Computed values

Y4AsPSe3 in P-6m2, #187 | r2SCAN | volume: 27.5 Å^3/atom
Sc2Ge2Te5 in P-3m1, #164, +0.5% uniaxial strain along [1-100] | rev-vdW-DF2 | volume: 28.6 Å^3/atom
HfNiGe2Si2 in C2 | PBEsol | volume: 15.2 Å^3/atom
TiOHCl in Pmm2, #25 | MS2 (remark: doubtful) | volume: 12.5 Å^3/atom
rhombohedral potassium hexafluoroarsenate(V) in R-3, #148 | PBE+D3 | volume: 14.2 Å^3/atom [observed: volume = 14.17 Å³/atom (291 K, diffraction)]
TaAs in Fm-3m | PBE | volume: 18.3 Å^3/atom
PbGeO2 in Cm, at 0.5 GPa | rev-vdW-DF2 | volume: 17.2 Å^3/atom
Y2ScNbO7 in Cm | PET-OMAD-S (machine-learned potential) | volume: 15.6 Å^3/atom